Calculated properties

formula  symmetry  system  functional  remark  result  expt.
cubic perovskite RbMnF3  -  neutral interstitial H atom, calculated in a cell of 30 atoms  rSCAN  -  computed largest energy gap near the Fermi level 1.839 eV; computed energy separation between the highest filled and lowest empty states 1.839 eV  -
Hf2ZrS6  P-3m1  -  r²SCANh  -  computed largest energy gap near the Fermi level 1.549 eV; computed energy separation between the highest filled and lowest empty states 1.549 eV  -
Ba2AlTaO6  P4/mmm, no. 123  neutral O-site vacancy (next to 1 Al and 1 Ta), calculated in a cell of 40 atoms  PBE  doubtful: the moment doesn't fit the electron count, so bands are partly filled on this k-mesh  computed largest energy gap near the Fermi level 1.349 eV; computed energy separation between the highest filled and lowest empty states 0.000 eV  -
orthorhombic SiS2  -  As substitutional on S, 1 of 24 replaced  HSE06@PBE  doubtful  computed largest energy gap near the Fermi level 1.690 eV  -
KInTe2  I4/mcm, no. 140  -  PBE  -  computed largest energy gap near the Fermi level 1.026 eV; computed energy separation between the highest filled and lowest empty states 1.026 eV  -
Ga5ScN6  R3, no. 146  P substitutional on N (site 3 of 4), 1 of 12 replaced  PBE0  -  computed largest energy gap near the Fermi level 3.513 eV; computed energy separation between the highest filled and lowest empty states 3.513 eV  -
SiO2  C2, no. 5  -  PBE0@PBE  -  computed largest energy gap near the Fermi level 8.301 eV; computed energy separation between the highest filled and lowest empty states 8.301 eV  SiO2 (amorphous, fused silica): band gap 9.0 eV (298 K)
GeP  C2/m, no. 12  Si substitutional on Ge (site 3 of 3), 1 of 18 replaced  HSE06@PBE  -  computed largest energy gap near the Fermi level 0.755 eV; computed energy separation between the highest filled and lowest empty states 0.755 eV  undoped GeP (C2/m): band gap 0.9 eV